Computed values

Within r2SCAN meta-GGA, cubic GaAs is found to have a net magnetization of 0.00 μB per atom.
Within DFT (PBE), AuUSe in I4/mmm is found to have an average volume per atom of 23.0 Å^3/atom.
hexagonal YPt2Pb in P6_3/mmc, no. 194 was studied in r2SCAN meta-GGA, where its bulk modulus K equals 124 GPa.
Within r2SCAN meta-GGA, tetragonal PaNSe in P4/nmm, no. 129 is found to have an average volume per atom of 17.7 Å^3/atom.
Within r2SCAN meta-GGA, Fe5Si3 in Cmcm is found to have a calculated density of 6.61 g/cm3, a cohesion energy of 4.91 eV atom⁻¹ and a N(E_F) of 0.557 per eV per atom. When Fe5Si3 (Mn5Si3 type, P63/mcm) is measured, the density is 6.46 g/cm³.
Within DFT (PBEsol), Ag3Sb in Pmmn is found to have a formation enthalpy of 0.02 eV atom⁻¹. In experiments on it, the formation enthalpy is 0.841 kJ/mol (extrapolated from 350–500 K, at 298 K, by a solid-state galvanic cell).
tetragonal NaLa2Ni2N3 in I4/mmm, no. 139 was studied in r2SCAN meta-GGA, where its formation enthalpy equals -0.80 eV atom⁻¹.
orthorhombic CrTiO4 in Cmmm, no. 65 was studied in r²SCAN+rVV10, where its average volume per atom equals 9.9 Å^3/atom.
tetragonal La3As2O7Br in P4_2/mnm, no. 136 was studied in DD-r²SCANH with spin-orbit coupling, where its lowest direct band-to-band transition energy minus band gap in DD-r2SCANH equals 0.00 eV.
triclinic Lu5Ga3O12 in P-1, no. 2 was studied in HSE06 hybrid DFT, where its average volume per atom equals 11.4 Å^3/atom.
Within DFT (PBE), CaGeB3 in Cmmm is found to have a net magnetization of 0.00 μB per atom.
monoclinic SbAsO4 in P2_1/m, no. 11 was studied in r²SCAN+D4, where its formation enthalpy equals -1.41 eV atom⁻¹.
Within DFT (PBE), RbNbTe2 in P63/mmc is found to have an average volume per atom of 29.9 Å^3/atom.
tetragonal HgZn(SCN)4 in I-4, no. 82 was studied in r2SCAN meta-GGA, where its net magnetization equals 0.00 μB per atom.
monoclinic AuSnF8 in Cm, no. 8 was studied in r2SCAN meta-GGA, where its average volume per atom equals 18.1 Å^3/atom.
Within HSE06 hybrid DFT, LuMg2TaO6 in Cm is found to have a theoretical E_g of 3.92 eV.